DFT results

GGA-PBE predicts that AuCuSn₂ (space group P3̄m1, No. 164) (remark: doubtful: it includes the strain energy of another functional's geometry) has an energy of formation of -0.10 eV per atom.
PET-OMAD-S (machine-learned potential) predicts that Si₂CGe (space group R3m, No. 160) has a volume of 15.0 Å³ per atom.
When unstrained Ba2Ti2Fe2As4O (I4/mmm) is measured, the band gap is 0 eV (a metal, no gap). GGA-PBE gives Ba2Ti2Fe2As4O (space group I4/mmm) (+6.75% shear strain between [001] and [110]) a theoretical band gap of 0.00 eV.
GGA-PBEsol predicts that InScN₂ (space group P3m1, No. 156) has a density of 5.274 g/cm³, a mean distance to the nearest neighbour of 2.111 Å, a lattice constant a of 3.535 Å, a lattice constant c of 5.463 Å and a mean distance from the Sc site to its 4 nearest neighbours of 2.103 Å.
GGA-PBEsol predicts that MgZnO₂ (space group Cm, No. 8) has a lattice constant a of 11.71 Å, a lattice constant b of 3.270 Å, a lattice constant c of 5.613 Å, a density of 4.262 g/cm³, a mean distance to the nearest neighbour of 1.968 Å and a β of the conventional cell of 118.1 °.
GGA-PBE predicts that La₂ScLuO₆ (space group P3m1, No. 156) has a volume of 14.5 Å³ per atom.
PET-MAD-S 1.6 (machine-learned potential) gives GeSi3O8 (space group Fmm2) (at 6 GPa) a volume of 17.5 Å³ per atom.
SCAN predicts that an isolated sheet of PdNb₂S₆ has a density of states within about 0.2 eV of the Fermi level of 0.125 states/eV per atom.
Experimentally, InP (F-43m) has a bulk modulus of 73 GPa. GFN1-xTB (tight binding) predicts that indium monophosphide (InP) (space group P6̄m2, No. 187) has a bulk modulus of 88 GPa.
PW91 predicts that Y3NbO7 (space group Cmmm) (at 10 GPa) has a volume of 12.9 Å³ per atom.
GGA-PBE gives BaPbRu₂O₆ (space group Imm2, No. 44) a density of 8.191 g/cm³, a mean distance to the nearest neighbour of 2.138 Å, a lattice constant a of 5.692 Å, a lattice constant b of 8.001 Å, a lattice constant c of 5.721 Å and a mean distance from the Pb site to its 12 nearest neighbours of 2.848 Å.
GGA-PBEsol gives TaV₃O₈ (space group Amm2, No. 38) (uniaxial strain ∥ [010]: +1%, transverse dimensions constant) a density of states within about 0.4 eV of the Fermi level of 0.402 states/eV per atom, a spin polarisation near the Fermi level of 80.44 %, a largest spin moment on one atom of 1.621 μB, an energy relative to the unstrained cell of 0.683 meV/atom and a uniaxial stress, positive in tension of 2.240 GPa.
HSEsol gives SnZnO₂ (space group P4mm, No. 99) (pressurized to 4.5 GPa) a theoretical smallest direct gap of 2.255 eV.
optB88-vdW predicts that CuAlPt2F12 (space group P-1) (remark: doubtful) has a mean electron mass of 2.63 electron masses.
MACE-MPA-0+D3(BJ) (machine-learned potential) gives Y₂InAl₂N₅ (space group R3m, No. 160) a volume of 11.6 Å³ per atom.
As measured, Fe0.5Ni0.5 (alloy, Fm-3m) has a saturation moment per atom of 1.69 μB (experimental value quoted from Swartzendruber et al.). GGA-PBEsol predicts that L10 NiFe has a net moment of 1.64 μB per atom.
GGA-PBE predicts that CoVO₄ (space group Cmmm, No. 65) has a lattice constant a of 6.233 Å, a lattice constant b of 6.317 Å, a lattice constant c of 2.840 Å, a density of 5.164 g/cm³, a mean distance to the nearest neighbour of 1.885 Å and a shortest distance from O to its first shell of neighbours of 1.873 Å.
GGA-PBE predicts that KYS₂ (space group R3̄m, No. 166) (+1.5% uniaxial strain parallel to [11̄00]) has a lowest optical phonon at the zone centre (negative if imaginary) of 97.88 cm⁻¹, a mean electronic relative permittivity of 4.769 and a long-wavelength refractive index (mean over directions) of 2.184.
As measured, unstrained SiO2 (quartz, P3121) has a band gap of 9.0 eV (approximate). GGA-PBE predicts that silicon(IV) oxide (SiO₂) (space group Ima2, No. 46) (biaxially strained by +0.8% in the (001) plane) has a theoretical band gap of 6.62 eV.
CHGNet 0.3.0 (machine-learned potential) predicts that ZrTi₂O₆ (space group C2, No. 5) (biaxially strained by -0.75% in the (100) plane) has an energy relative to the unstrained cell of 0.150 meV/atom and a mean in-plane stress, positive in tension of -0.165 GPa.
GGA-PBEsol predicts that Zn₂SSe (space group P3m1, No. 156) (biaxially strained by +1.5% in the (0001) plane) has a hole mass (harmonic mean over directions) of 0.319 m_e, an energy relative to the unstrained cell of 3.534 meV/atom and a mean in-plane stress, positive in tension of 2.048 GPa.
MACE-MPA-0+D3(BJ) (machine-learned potential) gives Bi₂SeTe₂ (space group R3m, No. 160) a shear modulus (Hill average) of 16.64 GPa, a Young's modulus (Hill average) of 43.01 GPa, an elastic constant C11 of 67.74 GPa, an elastic constant C12 of 24.71 GPa, an elastic constant C13 of 24.70 GPa and an elastic constant C33 of 38.61 GPa.
In the lab, K4CdP2 (R-3m) shows a = 5.681 Å (single crystal, single-crystal X-ray diffraction). GGA-PBEsol gives K₄CdP₂ (space group R3̄m, No. 166) a density of 2.234 g/cm³, a mean distance to the nearest neighbour of 2.893 Å, a lattice constant a of 5.629 Å, a lattice constant c of 26.87 Å and a mean distance from the Cd site to its 2 nearest neighbours of 2.390 Å.
PBE+D4 gives an isolated sheet of diindium trisulfide (In₂S₃) (at the lattice parameters of Sb₂S₃) an ionization potential of 6.09 eV.